DFT results

compound & space group & system & method & result & experimental value \\
\hline
Ni$_{5}$Pr & P6/mmm & - & vdW-DF3-opt2 & formation energy from the elements -0.29 eV atom⁻¹ & formation enthalpy = -160.6 kJ/mol (CaCu5 type) \\
spinel Cr$_{2}$CdS$_{4}$ & Fd$\bar{3}$m & - & HSE & static dielectric constant 10.2 & static permittivity = 9.79 (spinel, 300 K) \\
alpha-Sb$_{2}$Te$_{3}$ & - & - & SCAN & elastic modulus C$_{33}$ 11.1 GPa; elastic modulus C$_{44}$ 6.9 GPa; elastic modulus C$_{66}$ 22.2 GPa & - \\
SmScO3 & Pnma & on the r2SCAN structure & r2SCAN with independent particles and HSE06's gap, at 589 nm & index of refraction 2.05; n$_{max}$ − n$_{min}$ 0.0534 & SmScO3 (Pnma): refractive index = 2.07 (film, ellipsometry at 400 nm) \\